1. HfZnBi (space group I4/mmm, No. 139): DFT-r2SCAN formation enthalpy -0.18 eV per atom
2. Gd3S2F4 (space group I4/mmm, No. 139), uniaxial strain ε = -3% along [001]: DFT-PBEsol average lateral strain 0.860 %
3. BaCrO4 (space group I41/a, No. 88), uniaxial strain ε = -0.5% along [100]: TM (remark: doubtful) orientationally averaged effective hole mass (harmonic average) 2.461 m0
4. Mn6BSi2 (space group P-62m, No. 189), ferromagnetic order: SCAN V/N 11.8 Å³/atom
5. CoInRu4 (space group Pm, No. 6): DFT-r2SCAN net magnetization 0.32 μB per atom
6. MgFeF6 (space group R-3): optPBE-vdW (remark: doubtful: the average over energy may be far from the value at the Fermi level itself, and can even change the other way) electronic density of states near the Fermi level (within about 0.2 eV) 0.718 states/eV per atom
7. SrAlBr6 (space group Fm-3m, No. 225): rSCAN electronic density of states near the Fermi level (within about 0.2 eV) 1.139 states/eV per atom
8. VNi5 (space group C2/m, No. 12): DFT-r2SCAN formation enthalpy -0.13 eV per atom
9. CH7N7O4 (space group Pc, No. 7), ε_biax = +2.4% in the (001) plane: r²SCAN+D4 V/N 9.2 Å³/atom; vs observed: unstrained CH7N7O4 (Pc): volume 9.59 Å³/atom (293 K, diffraction)
10. IrCu2Al3 (space group P-3m1, No. 164): MACE-MPA-0 (machine-learned potential) shear modulus (VRH average) 46.88 GPa, polycrystalline Young's modulus (Hill) 128.7 GPa, elastic stiffness constant C11 255.9 GPa, elastic stiffness constant C12 130.4 GPa, elastic stiffness constant C13 105.3 GPa, elastic stiffness constant C33 322.1 GPa
11. LiVIrAl (space group F-43m, No. 216): PET-OMat-S+D3(BJ) (machine-learned potential) lowest Γ-point phonon frequency excluding acoustic modes (imaginary reported as negative) 222.2 1/cm
12. Fe2PtB2 (space group P4/mbm): EV93 computed band gap 0.00 eV
13. ordered GeSe0.5Te0.5, isolated sheet: DFT-PBEsol electron effective mass m* 0.09 m0
14. vacancy-ordered double perovskite K2SnCl6 (space group Fm-3m, No. 225): DFT-r2SCAN V/N 27.8 Å³/atom; vs observed: volume 27.64 Å³/atom (diffraction)
15. Cd2Sn3O8 (space group C2/m, No. 12): r²SCAN-L V/N 13.8 Å³/atom
16. LaHf (space group Pm-3m, No. 221): DFT-PBEsol V/N 26.3 Å³/atom